Calculations on YSiGeNbO8 (I-4m2, tetragonal) with PBEsol yield a theoretical band gap of 2.92 eV.
Calculations on ScGaO3 (P63/mmc) (+2% biaxial strain in the (0001) plane, other dimensions held) with PBEsol yield a theoretical band gap of 2.59 eV.
Calculations on Ga2PAs (Cm, monoclinic) ((001) biaxial strain, ε = +1.5%) with LDA yield a theoretical band gap of 0.45 eV. When unstrained Ga2PAs (alloy, F-43m) is measured, the band gap is 2.0 eV (300 K).
Calculations on TiSi2O6 (C2, monoclinic) (fixed SnSi2O6 cell) with PBEsol yield a theoretical band gap of 4.40 eV.
Calculations on Pb3S2Se (P2/m, monoclinic) with HSE06 yield a theoretical band gap of 0.65 eV.
Calculations on WSiC2 (P6_3mc, hexagonal) (uniaxially strained by -1.5% along [0001]) with PBE yield a theoretical band gap of 0.00 eV.
With HSE06, we obtain for Al4P2AsSb (P-42m, tetragonal) a theoretical band gap of 1.20 eV.
Calculations on diamond cubic silicon (Fd-3m, cubic) with GW (G0W0@PBE) yield a theoretical band gap of 1.10 eV. When it is measured, the band gap is 1.1 eV (diamond structure, 0 K).
With PBEsol, we obtain for AuPdSn2 (P3m1) a theoretical band gap of 0.00 eV.
Calculations on W3Hf3C5 (Cm, monoclinic) (+1.5% (001) biaxial strain, out-of-plane dimension fixed) with r2SCAN yield a theoretical band gap of 0.00 eV.
Calculations on TaNb2VO10 (Pm) (+1% uniaxial strain along [010]) with HSEsol yield a theoretical band gap of 2.83 eV.
Calculations on Al2PAs (Pm) (on the lattice of Ga2PAs) with PBE0 yield a theoretical band gap of 2.61 eV.
With GLLB-SC, we obtain for ScInN2 (P3m1, trigonal) (at 3 gigapascals) a theoretical band gap of 2.76 eV.
With B3LYP, we obtain for 1T-hafnium diselenide (P-3m1, trigonal) a theoretical band gap of 1.73 eV. In experiments on it, the band gap is 1.13 eV (1T octahedral layered).
Calculations on Na6SbBi (P-6m2, hexagonal) (fixed Na6AsBi cell) with PBEsol (remark: doubtful: the gap is so narrow that the bands may be crossed or inverted) yield a theoretical band gap of 0.13 eV.
Calculations on Ru4SiGe (P-6m2) with PBEsol yield a theoretical band gap of 0.00 eV.
With HSE06@PBE, we obtain for HgCdC2S6 (R-3, rhombohedral) a theoretical band gap of 0.97 eV.
With PBE, we obtain for Ru2CaBaO6 (Imm2, orthorhombic) a theoretical band gap of 0.00 eV.
With PBEsol, we obtain for ε-iron monosilicide (remark: doubtful: the gap is so narrow that the bands may be crossed or inverted) a theoretical band gap of 0.13 eV. As measured, FeSi (P213) has a band gap of 0.06 eV (electrical transport).
With LAK, we obtain for Al2GaN2Sb (P2_1, monoclinic) a theoretical band gap of 1.04 eV.
Calculations on SrHfO3 (strontium hafnate) (P6_3/mmc, hexagonal) with HSE06 yield a theoretical band gap of 5.28 eV. When SrHfO3 (cubic perovskite, Pm-3m) is measured, the band gap is 6.1 eV.
Calculations on In2SbAs (P3m1, trigonal) with PBE+D3(BJ) yield a theoretical band gap of 0.00 eV. As measured, InAs0.50Sb0.50 (alloy, zinc blende, F-43m) has a band gap of 0.11 eV (film, 5 K, magneto-infrared transmission).
Calculations on Al2NP (P-6m2, hexagonal) with r2SCANh yield a theoretical band gap of 1.40 eV.
Calculations on SnHfSi2O8 (I-4m2, tetragonal) ((110) biaxial strain, ε = +3%) with PBE yield a theoretical band gap of 2.26 eV.
With PBE+U, we obtain for a free-standing 2D crystal of ZnMgAsCl (in-plane εxx = εyy = +1%) a theoretical band gap of 1.03 eV.
With PBEsol, we obtain for 2H-CuInO2 (P63/mmc) (+0.8% biaxial strain in the (11-20) plane) a theoretical band gap of 0.28 eV.
With MS2, we obtain for SnSi5C6 (Cm, monoclinic) ((001) biaxial strain, ε = -2%) a theoretical band gap of 1.53 eV.
With LAK, we obtain for HfZrO4 (HZO) (P2_1, monoclinic) ((100) biaxial strain, ε = +1.6%) a theoretical band gap of 4.33 eV.
With HSE06@PBE, we obtain for GaInO3 (C2/m, monoclinic) a theoretical band gap of 3.03 eV. Measurements on it find a band gap of 3.3 eV (β-Ga2O3 type, approximate).
Calculations on MoWS4 (P-6m2, hexagonal) ((0001) biaxial strain, ε = +1.5%) with HSE06@PBE yield a theoretical band gap of 1.26 eV. Experiment gives unstrained MoWS4 (alloy, P63/mmc) a band gap of 1.4 eV (photoluminescence at ambient conditions).
With PBEsol, we obtain for SnSiO4 (P2, monoclinic) ((010) biaxial strain, ε = +0.8%) a theoretical band gap of 2.16 eV.
With rev-vdW-DF2, we obtain for zinc-blende indium(III) phosphide ((001) biaxial strain, ε = -1%) a theoretical band gap of 0.42 eV. Experiment gives unstrained InP (F-43m) a band gap of 1.35 eV (300 K).